First-principles data

Au5Al (Pmmn) by MACE-MPA-0 (machine-learned potential) => Voigt–Reuss–Hill shear modulus 17.71 GPa, Young's modulus (Voigt–Reuss–Hill average) 50.76 GPa, ν (Hill average) 0.433, polycrystalline longitudinal sound velocity 3.078 km/s, transverse sound velocity v_t of the polycrystalline aggregate 1.056 km/s, elastic Debye temperature θ_D 137.3 K
ScIrCoGe (F-43m), under 15 GPa pressure by r²SCAN => net magnetization 0.25 μ_B/atom
N2Te3O (Cc) by rev-vdW-DF2 => formation energy per atom 0.31 eV per atom
CeRu2CP (Cmcm), (001)-plane biaxial strain: +1.5% by GGA-PBEsol => strain energy 6.927 meV/atom, mean biaxial stress (tension positive) 5.065 GPa
CuMnCl3I (P1) by GGA-PBEsol => average volume per atom 29.4 A^3/atom
Sn2Te3 (P1) by sX-LDA => theoretical minimum vertical band gap 0.776 eV
tetragonal AgGaS2 by mBEEF => theoretical minimum vertical band gap 1.650 eV; vs experiment: band gap = 2.7 eV
wurtzite HgTe by Stillinger-Weber (force field) => softest optical mode frequency at q = 0 (negative if unstable) 37.86 cm^-1
CuHg2AlTe4 (Pmn2_1), -1% [100] uniaxial strain by GGA-PBEsol => E_onset (α = 10 μm⁻¹) 1.706 eV, reflectance R at λ = 589 nm 41.27 %, optical constant n at 589 nm 4.033, imaginary refractive index (589 nm) 1.462, optical constant n at 193 nm 1.343, imaginary refractive index (193 nm) 2.098
Ba2SnBi2 (Cmc2_1) by r²SCAN => theoretical minimum vertical band gap 0.481 eV
C12H16CdN2S8 (C2/m), (010)-plane biaxial strain: +0.8% by r2SCAN+D3(BJ) (remark: doubtful) => direction-averaged hole mass m_h (harmonic mean) 3.144 m_e
Ga2B4N5As (P3m1), in the unit cell of Ga2B4N5P by rVV10 => DOS near E_F (about ±0.4 eV) 0.236 states/eV per atom
ordered BiInSe2Te0.25S0.75 (Pm) by PET-MAD-S 1.6+D3(BJ) (machine-learned potential) => average volume per atom 27.0 A^3/atom
Al2GeTe (I-42d), under 4 GPa pressure by SCAN0 => theoretical minimum vertical band gap 2.235 eV
CdSnO3 (R32), in the unit cell of ZnSnO3 by GGA-PBEsol (remark: doubtful) => static relative permittivity 10.3
RbAlHf2O6 (P4/mmm) by GGA-PBEsol => bulk modulus B 159 GPa
CaIn2S4 (I422) by MS2 => average volume per atom 24.4 A^3/atom; vs experiment: CaIn2S4 (Fd-3m): volume = 22.33 Å³/atom (diffraction)
NaAlSiO4 (I-4), I-4 order with 33% unlike pairs by r²SCAN => average volume per atom 13.4 A^3/atom; vs experiment: NaAlSiO4 (P32): volume = 13.44 Å³/atom (300 K, diffraction)
In2Al5P3As4 (R3m) by GGA-PBEsol => average electron effective mass 0.33 m_e
ordered Hf0.5Ti0.5O2 (P-42_1m), (001)-plane biaxial strain: +0.8% by PET-MAD-S 1.6 (machine-learned potential) => average volume per atom 11.6 A^3/atom
Sb3S4 (R-3m) by optB88-vdW => average volume per atom 25.0 A^3/atom
Rb2KAg3Sb2 (R-3m) by B3LYP => theoretical minimum vertical band gap 2.371 eV
Sr2AgMg (P21/m) by r²SCAN => elastic Debye temperature θ_D 146.0 K
Y4Sb3Te (Pmm2) by HSE06 => theoretical band-gap energy 0.00 eV